compound, symmetry, system, measured, functional, remark, top zone-centre optical mode [cm⁻¹]
FeSi-type RuSi, P213, -, -, DFT-PBEsol, without LO-TO splitting, 447
GeSe, -, "nanosheet, +3% biaxial strain in its plane", -, DFT-PBEsol, without LO-TO splitting, 246
Pd2NiAg2Cu7, Pmm2, -, -, MACE-MPA-0 (machine-learned potential), without LO-TO splitting, 218
cubic BaZrO3, Pm-3m, -1.5% biaxial strain in the (001) plane, "unstrained BaZrO3 (cubic perovskite, Pm-3m): highest zone-centre phonon = 516 cm⁻¹ (single crystal, infrared reflectivity with Kramers-Kronig analysis)", DFT-PBE, without LO-TO splitting, 514
alpha-SnS, Pnma, "+2.4% biaxial strain in the (100) plane, other dimensions held", -, DFT (LDA), without LO-TO splitting, 279
ordered Mg0.5Zn0.5O, P3m1, -, -, DFT (r2SCAN), without LO-TO splitting, 541
ordered Sc0.5Al0.5N, P4/mmm, -, -, PET-OMat-S (machine-learned potential), without LO-TO splitting, 630
KTlCl2, P-3m1, -, -, DFT (r2SCAN), without LO-TO splitting, 160
Ti3W9Al4, C2, -, -, MACE-MPA-0 (machine-learned potential), without LO-TO splitting, 322
ordered Ga0.5Al0.5P, R3m, -1.5% biaxial strain in the (0001) plane, -, DFT-PBE, without LO-TO splitting, 452
RuSi2, Fm-3m, on the lattice of CoSi2, -, PET-MAD-S 1.6 (machine-learned potential), without LO-TO splitting, 402
SiGe, Imm2, -2% biaxial strain in the (001) plane, "Si0.5Ge0.5 (diamond-type random alloy, Fd-3m): highest zone-centre phonon = 490 cm⁻¹ (film, 300 K, Raman scattering)", Tersoff (force field), without LO-TO splitting, 529
ordered In0.8Al0.2Sb, R3m, -, -, SevenNet-l3i5 (machine-learned potential), without LO-TO splitting, 255
rock-salt SnTe, -, -2% biaxial strain in the (001) plane, "unstrained SnTe (rock salt, Fm-3m): zone-centre TO phonon = 3.2 meV (4 K)", DFT-PBEsol, without LO-TO splitting, 62
MoTaW2, P4/mmm, -, -, SevenNet-0 (machine-learned potential), without LO-TO splitting, 176
ordered Sn0.25Ge0.5Si0.25O2, P3, -, -, SevenNet-0 (machine-learned potential), without LO-TO splitting, 1091